Simulation summary

Formula, Space group, Functional, Remark, Result, lab value
Ca₂MgTe₃, Cc, MACE-MPA-0 (machine-learned potential), -, shear modulus (VRH average) 7.90 GPa; Hill-averaged Young's modulus 21.79 GPa; Poisson's ratio (Voigt–Reuss–Hill average) 0.379; polycrystalline longitudinal sound velocity 3.525 km s⁻¹; transverse wave speed c_T in a polycrystalline solid 1.555 km s⁻¹; elastic-constant Debye temperature T_D 151.2 K, -
Hg₃Mg₄Se₇, R3, PET-OMat-S (machine-learned potential), -, shear modulus (VRH average) 15.29 GPa; Hill-averaged Young's modulus 41.07 GPa; elastic constant C11 68.39 GPa; elastic constant C12 33.20 GPa; elastic constant C13 28.84 GPa; elastic constant C33 73.00 GPa, -
Mo4Al3, I4/mmm, PET-OMat-S (machine-learned potential), -, shear modulus (VRH average) 83.76 GPa; Hill-averaged Young's modulus 216.3 GPa; elastic constant C11 266.8 GPa; elastic constant C12 129.5 GPa; elastic constant C13 133.1 GPa; elastic constant C33 230.4 GPa, -
Sr2ZnBiAs, Cmc21, PBEsol, -, shear modulus (VRH average) 24.40 GPa; Hill-averaged Young's modulus 59.67 GPa; Poisson's ratio (Voigt–Reuss–Hill average) 0.222; polycrystalline longitudinal sound velocity 3.430 km s⁻¹; transverse wave speed c_T in a polycrystalline solid 2.049 km s⁻¹; elastic-constant Debye temperature T_D 217.4 K, -
Na4HClBr2, P2/m, SevenNet-0 (machine-learned potential), -, shear modulus (VRH average) 13.70 GPa; Hill-averaged Young's modulus 34.79 GPa; Poisson's ratio (Voigt–Reuss–Hill average) 0.270; polycrystalline longitudinal sound velocity 4.127 km s⁻¹; transverse wave speed c_T in a polycrystalline solid 2.318 km s⁻¹; elastic-constant Debye temperature T_D 268.3 K, -
RbCsSc₂S₄, P6̄m2, PET-OMAD-S (machine-learned potential), -, shear modulus (VRH average) 31.92 GPa; Hill-averaged Young's modulus 79.26 GPa; elastic constant C11 89.47 GPa; elastic constant C12 29.00 GPa; elastic constant C13 28.95 GPa; elastic constant C33 108.9 GPa, -
YSc5AlN7, R3m, MACE-MPA-0 (machine-learned potential), -, shear modulus (VRH average) 140.0 GPa; Hill-averaged Young's modulus 337.4 GPa; elastic constant C11 381.4 GPa; elastic constant C12 105.4 GPa; elastic constant C13 81.07 GPa; elastic constant C33 418.7 GPa, -
ZrTaAg, P4/nmm, EAM (force field), -, shear modulus (VRH average) 42.30 GPa; Hill-averaged Young's modulus 114.4 GPa; elastic constant C11 164.9 GPa; elastic constant C12 119.8 GPa; elastic constant C13 114.1 GPa; elastic constant C33 144.9 GPa, -
zircon (ZrSiO₄), -, PET-OMAD-S (machine-learned potential), -, shear modulus (VRH average) 99.40 GPa; Hill-averaged Young's modulus 257.9 GPa; elastic constant C11 389.8 GPa; elastic constant C12 63.05 GPa; elastic constant C13 144.3 GPa; elastic constant C33 448.8 GPa, "shear modulus 108.92 GPa (zircon, single crystal, 298 K, Hill average from single-crystal elastic constants, ultrasonic pulse), Young's modulus 165 GPa (zircon, ceramic, 298 K), C11 424.4 GPa (zircon), C12 70.3 GPa (ultrasonic pulse superposition and phase comparison), C13 150.2 GPa (zircon), C33 489.3 GPa (zircon, single crystal, 298 K, nonmetamict)"
In7NP6, R3m, PBEsol, -, shear modulus (VRH average) 31.02 GPa; Hill-averaged Young's modulus 81.13 GPa; elastic constant C11 115.7 GPa; elastic constant C12 49.56 GPa; elastic constant C13 42.41 GPa; elastic constant C33 133.6 GPa, -
Ga₅AgS₈, F4̄3m, PET-MAD-S 1.6 (machine-learned potential), -, shear modulus (VRH average) 14.47 GPa; Hill-averaged Young's modulus 41.03 GPa; elastic constant C11 84.14 GPa; elastic constant C12 82.77 GPa; elastic constant C44 44.98 GPa; Poisson's ratio (Voigt–Reuss–Hill average) 0.418, -
NaLi3Se2, P-4m2, PET-MAD-S 1.6+D3(BJ) (machine-learned potential), -, shear modulus (VRH average) 20.17 GPa; Hill-averaged Young's modulus 50.48 GPa; elastic constant C11 64.15 GPa; elastic constant C12 18.88 GPa; elastic constant C13 18.76 GPa; elastic constant C33 63.65 GPa, -
YIn3Cu4O8, R-3m, PBEsol, -, shear modulus (VRH average) 34.09 GPa; Hill-averaged Young's modulus 94.05 GPa; elastic constant C11 170.6 GPa; elastic constant C12 75.92 GPa; elastic constant C13 107.4 GPa; elastic constant C33 317.5 GPa, -
NaLi₂LaP₂, P3̄m1, PET-OMat-S (machine-learned potential), -, shear modulus (VRH average) 41.07 GPa; Hill-averaged Young's modulus 96.53 GPa; elastic constant C11 116.4 GPa; elastic constant C12 26.06 GPa; elastic constant C13 24.21 GPa; elastic constant C33 74.11 GPa, -
HgTeSeS, C2/m, LDA, doubtful: it relaxed to a cell whose proportions differ from the given one's by over 8%, shear modulus (VRH average) 22.00 GPa; Hill-averaged Young's modulus 56.48 GPa; highest Γ-point phonon frequency of the simulation cell 315.7 1/cm; Poisson's ratio (Voigt–Reuss–Hill average) 0.283, -
Ba₄CaSc₃Sb₄, I4̄2m, PET-OMat-S (machine-learned potential), -, shear modulus (VRH average) 16.10 GPa; Hill-averaged Young's modulus 40.27 GPa; highest Γ-point phonon frequency of the simulation cell 213.6 1/cm; mixing energy relative to BaCaSb and BaScSb in the P4/nmm structure 25.56 meV per atom; Poisson's ratio (Voigt–Reuss–Hill average) 0.251, -
K2ScInCl6, R-3, MACE-MPA-0 (machine-learned potential), -, shear modulus (VRH average) 6.05 GPa; Hill-averaged Young's modulus 16.04 GPa; elastic constant C11 29.38 GPa; elastic constant C12 15.54 GPa; elastic constant C13 9.66 GPa; elastic constant C33 17.04 GPa, -
AlHF₂, C2/c, PBEsol, -, shear modulus (VRH average) 50.88 GPa; Hill-averaged Young's modulus 102.0 GPa; highest Γ-point phonon frequency of the simulation cell 2007 1/cm; mixing energy relative to AlH₃ and AlF₃ in the R3̄c structure 32.08 meV per atom; Poisson's ratio (Voigt–Reuss–Hill average) 0.002; polycrystalline longitudinal sound velocity 6.239 km s⁻¹, -
Ir₄Tl₄AlB, C2/m, PET-OMAD-S (machine-learned potential), -, shear modulus (VRH average) 44.18 GPa; Hill-averaged Young's modulus 119.7 GPa; Poisson's ratio (Voigt–Reuss–Hill average) 0.355; polycrystalline longitudinal sound velocity 3.553 km s⁻¹; transverse wave speed c_T in a polycrystalline solid 1.685 km s⁻¹; elastic-constant Debye temperature T_D 218.1 K, -
Mn2FeIn, F-43m, MACE-MPA-0 (machine-learned potential), not the ground state, shear modulus (VRH average) 29.71 GPa; Hill-averaged Young's modulus 81.14 GPa; elastic constant C11 105.3 GPa; elastic constant C12 98.36 GPa; elastic constant C44 83.14 GPa; Poisson's ratio (Voigt–Reuss–Hill average) 0.366, -
Pt₉MgAl₂, P3̄m1, PET-OMat-S (machine-learned potential), -, shear modulus (VRH average) 68.44 GPa; Hill-averaged Young's modulus 183.8 GPa; elastic constant C11 303.2 GPa; elastic constant C12 145.8 GPa; elastic constant C13 132.5 GPa; elastic constant C33 319.6 GPa, -
Mg₃AuGa₃Ge₂, P6̄2m, MACE-MPA-0 (machine-learned potential), -, shear modulus (VRH average) 17.42 GPa; Hill-averaged Young's modulus 47.49 GPa; elastic constant C11 80.01 GPa; elastic constant C12 49.54 GPa; elastic constant C13 43.76 GPa; elastic constant C33 87.31 GPa, -
Ta3Te4, P63/m, PET-MAD-S 1.6 (machine-learned potential), -, shear modulus (VRH average) 39.01 GPa; Hill-averaged Young's modulus 96.93 GPa; elastic constant C11 91.11 GPa; elastic constant C12 41.37 GPa; elastic constant C13 42.93 GPa; elastic constant C33 137.0 GPa, -
InGeTe3, R-3, LDA, -, shear modulus (VRH average) 15.60 GPa; Hill-averaged Young's modulus 39.78 GPa; elastic constant C11 77.99 GPa; elastic constant C12 26.64 GPa; elastic constant C13 13.71 GPa; elastic constant C33 31.66 GPa, -
ZnGa₂SnN₄, I4̄, PET-OMAD-S+D3(BJ) (machine-learned potential), -, shear modulus (VRH average) 81.03 GPa; Hill-averaged Young's modulus 209.5 GPa; elastic constant C11 234.2 GPa; elastic constant C12 139.3 GPa; elastic constant C13 136.0 GPa; elastic constant C33 227.4 GPa, -
AlSiP, R3m, PBEsol, -, shear modulus (VRH average) 49.00 GPa; Hill-averaged Young's modulus 123.8 GPa; elastic constant C11 159.4 GPa; elastic constant C12 56.72 GPa; elastic constant C13 42.66 GPa, -
Ba₂ZnAl, P4/mmm, PET-OMat-S (machine-learned potential), -, shear modulus (VRH average) 13.60 GPa; Hill-averaged Young's modulus 33.73 GPa; elastic constant C11 43.56 GPa; elastic constant C12 4.52 GPa; elastic constant C13 16.33 GPa; elastic constant C33 33.25 GPa, -
MgSb2O6, P-31m, PBEsol, -, shear modulus (VRH average) 63.32 GPa; Hill-averaged Young's modulus 161.5 GPa; elastic constant C11 278.1 GPa; elastic constant C12 123.5 GPa; elastic constant C13 58.14 GPa, -
α-lead fluoride, Pnma, PET-OMAD-S (machine-learned potential), -, shear modulus (VRH average) 14.69 GPa; Hill-averaged Young's modulus 39.88 GPa; total energy relative to the CaF₂-type structure 12.36 meV per atom; Poisson's ratio (Voigt–Reuss–Hill average) 0.357; polycrystalline longitudinal sound velocity 2.772 km s⁻¹; transverse wave speed c_T in a polycrystalline solid 1.306 km s⁻¹, "PbF2 (fluorite, Fm-3m): Poisson's ratio 0.333 (single crystal, 300 K, Hill average of single-crystal constants, ultrasonic pulse), longitudinal speed of sound 3.431 km/s (single crystal, 300 K, Hill average of single-crystal constants, ultrasonic pulse), transverse speed of sound 1.72 km/s (polycrystal); PbF2 (phase not stated): shear modulus 22.4 GPa, Young's modulus 59.8 GPa"
Sr₄SiGeO₈, F222, SevenNet-0 (machine-learned potential), -, shear modulus (VRH average) 30.29 GPa; Hill-averaged Young's modulus 80.72 GPa; highest Γ-point phonon frequency of the simulation cell 837.9 1/cm; Poisson's ratio (Voigt–Reuss–Hill average) 0.332; polycrystalline longitudinal sound velocity 5.317 km s⁻¹; transverse wave speed c_T in a polycrystalline solid 2.664 km s⁻¹, -
Cr₂IrAu₅, I4/mmm, MACE-MPA-0 (machine-learned potential), -, shear modulus (VRH average) 45.61 GPa; Hill-averaged Young's modulus 124.8 GPa; highest Γ-point phonon frequency of the simulation cell 191.9 1/cm; mixing energy relative to CrIr₃ and CrAu₃ in the Pm3̄m structure 117.5 meV per atom; Poisson's ratio (Voigt–Reuss–Hill average) 0.368; polycrystalline longitudinal sound velocity 3.717 km s⁻¹, -
La₃Y₃Au₄Zn₂, I4/mmm, MACE-MPA-0 (machine-learned potential), -, shear modulus (VRH average) 19.99 GPa; Hill-averaged Young's modulus 54.30 GPa; highest Γ-point phonon frequency of the simulation cell 119.8 1/cm; mixing energy relative to Y₃Au₂Zn and La₃Au₂Zn in the P4/mmm structure 22.73 meV per atom; Poisson's ratio (Voigt–Reuss–Hill average) 0.358; polycrystalline longitudinal sound velocity 3.208 km s⁻¹, -